Simulation summary

* TaN (I4₁md, #109), -2% biaxial strain in the (001) plane: PBEsol average volume per atom 10.3 A^3/atom [expt.: unstrained TaN (P6/mmm): volume = 11.28 Å³/atom (diffraction)]
* NiRu (P4/mmm): CHGNet 0.3.0 (machine-learned potential) wavenumber of the lowest-lying optical phonon at the Brillouin zone centre (negative if imaginary) 135.0 cm-1
* Zn₄BeS₅ (I-4m2, #119): vdW-DF-cx (remark: doubtful: it includes the strain energy of another functional's geometry) heat of formation -0.92 eV atom⁻¹
* TaLiO₃ (C2/c, #15), -3% biaxial strain in the (100) plane: PBE (remark: doubtful) electron effective mass 2.23 m0
* Ti₂ScKO₆ (P4/mmm, #123): SevenNet-l3i5 (machine-learned potential) wavenumber of the lowest-lying optical phonon at the Brillouin zone centre (negative if imaginary) -272.0 cm-1
* Eu₂BO₃Br (P2₁/c, #14): PBE+U net magnetization 2.00 μB/atom
* PbSnSb2 (R3m): MACE-MPA-0 (machine-learned potential) average volume per atom 32.2 A^3/atom
* SnInZnNi (P3m1, #156): LDA (remark: doubtful: it includes the strain energy of another functional's geometry) heat of formation -0.11 eV atom⁻¹
* VSe (Cmcm, #63), +3% biaxial strain in the (001) plane: PBE largest single-site spin moment (m_max) 2.775 μ_B
* Cr3Si (Fm-3m): PBE (remark: doubtful) net magnetization 0.46 μB/atom
* NiCo₃Si₄ (R3, #146): GFN1-xTB (tight binding) average volume per atom 11.7 A^3/atom
* Pd₄Pt₂GeSi₂ (Amm2, #38), +0.8% uniaxial strain along [001]: SevenNet-l3i5 (machine-learned potential) energy relative to the unstrained structure 0.210 meV atom⁻¹, σ_uniaxial (tensile > 0) 0.558 GPa
* ZrRb₂ClI₅ (I4mm, #107), at 2 GPa: PBE theoretical energy band gap 1.42 eV
* NiCo₂Pd₃Si₃ (Pm, #6): SevenNet-l3i5 (machine-learned potential) B0 181 GPa
* PbSnSi₄Ge₆ (Pm, #6), -4.5% biaxial strain in the (010) plane: PBE DOS within ~0.4 eV of EF 0.082 states/eV per atom, energy relative to the unstrained structure 44.14 meV atom⁻¹, average of the two in-plane principal stresses (tension taken as positive) -6.320 GPa
* Tl₂Ga₂SbBi₃ (Pm, #6), -3.6% biaxial strain in the (001) plane: r²SCAN+rVV10 DOS within ~0.2 eV of EF 0.460 states/eV per atom
* LuYO₃ (P3m1, #156), +3% biaxial strain in the (0001) plane: PBE average volume per atom 13.8 A^3/atom
* Sn₂TiS₆ (P-3m1, #164): PBE+D3(BJ) heat of formation -0.79 eV atom⁻¹
* Al₃LaC₃ (P6₃/mmc, #194): PET-MAD-S 1.6 (machine-learned potential) c44 116.9 GPa, polycrystalline Poisson's ratio ν (Hill average) 0.178, longitudinal sound speed in the polycrystalline material 8.037 km/s, transverse sound velocity vt of the polycrystalline aggregate 5.031 km/s, θD^el 694.0 K
* Ge₃C (P3m1, #156), +2.4% biaxial strain in the (10-10) plane: WC theoretical energy band gap 0.00 eV
* ZnLi₆O₄ (P4₂/nmc, #137), +1.5% biaxial strain in the (001) plane: PET-OMAD-S (machine-learned potential) (remark: without LO-TO splitting) highest Γ-point phonon frequency 676 cm-1
* NbZr₂Hf₂C₃N₂ (Imm2, #44), -4.5% biaxial strain in the (100) plane: PET-OMat-S (machine-learned potential) average volume per atom 11.4 A^3/atom
* NbSe2, sheet, -0.5% biaxial strain in its plane: PET-OMat-S (machine-learned potential) wavenumber of the lowest-lying optical phonon at the Brillouin zone centre (negative if imaginary) 125.6 cm-1
* NbWC (P3m1): rev-vdW-DF2 DOS within ~0.2 eV of EF 0.358 states/eV per atom, average vF 6.343 10⁵ m/s